DFT results

Ag3TlBi2O6 in C2/m
functional: r²SCAN
volume: 18 Å³/atom

W2AuPd3 in Pmm2, ε_[001] = +0.8%, uniaxial
functional: r²SCAN
volume: 15 Å³/atom

Cs2TlVSe4 in I-42m, at 0.5 GPa
functional: MACE-MPA-0 (machine-learned potential)
volume: 36 Å³/atom

AuCu in I4_1/amd
functional: MS0
volume: 14 Å³/atom
experimental value: AuCu (P4/mmm): volume 14.39 Å³/atom (diffraction)

PbSnSSe in R3m, at 2 GPa
functional: rev-vdW-DF2
volume: 27 Å³/atom

Ti6Cd2Cu in Fmmm, ε_[010] = +0.75%, uniaxial
functional: PBEsol
volume: 17 Å³/atom

TaTiSi2 in Amm2
functional: r2SCAN+SOC
volume: 15 Å³/atom

LaAuAs in P63/mmc
functional: r²SCAN
volume: 24 Å³/atom

TaCu5Al4 in P4/mmm
functional: PBEsol
volume: 13 Å³/atom

Al2CO in R-3m
functional: r²SCAN
volume: 10 Å³/atom

ScIrGa2 in Cmcm, +3% uniaxial strain along [010]
functional: vdW-DF2
volume: 19 Å³/atom

SrO2 in Cmcm
functional: LDA
volume: 17 Å³/atom
experimental value: SrO2 (I4/mmm): volume 13.76 Å³/atom (diffraction)

NiAs-type ScTe, -2% (11-20) biaxial strain
functional: HSE06
volume: 25 Å³/atom

SrCaO2 in P4/mmm, at 4 GPa
functional: PET-OMAD-S (machine-learned potential)
volume: 15 Å³/atom

Ca2LaGaN in P4/mmm
functional: PBEsol
volume: 23 Å³/atom

PbGaAlS4 in P4/nbm
functional: CAM-B3LYP
volume: 24 Å³/atom

Mg2Al2S2Se3 in P-3m1, ε_[1-100] = -1.5%, uniaxial
functional: HSE06+D3
volume: 22 Å³/atom

AgHfPO5 in C2/c
functional: MACE-MPA-0+D3(BJ) (machine-learned potential)
volume: 13 Å³/atom

Mo6AlSn in Pm-3
functional: HSE06
volume: 16 Å³/atom

Sr2PbS3 in P-3m1
functional: r2SCAN+SOC
volume: 27 Å³/atom

CaSr3S4 in P4/mmm
functional: HSE06
volume: 26 Å³/atom

ceria (CeO2) in Fm-3m, -0.8% (001) biaxial strain
functional: r²SCAN
volume: 13 Å³/atom
experimental value: unstrained CeO2 (Fm-3m): volume 13.19 Å³/atom (295 K, diffraction)

ZnCd3Sb4P4 in P1
functional: r2SCAN+SOC
volume: 26 Å³/atom

KNaMg2Si4O10F2 in C2/m, ε_[100] = -1.5%, uniaxial
functional: PET-MAD-S 1.6 (machine-learned potential)
volume: 12 Å³/atom
experimental value: unstrained KNaMg2Si4O10F2 (C2/m): volume 12.02 Å³/atom (diffraction)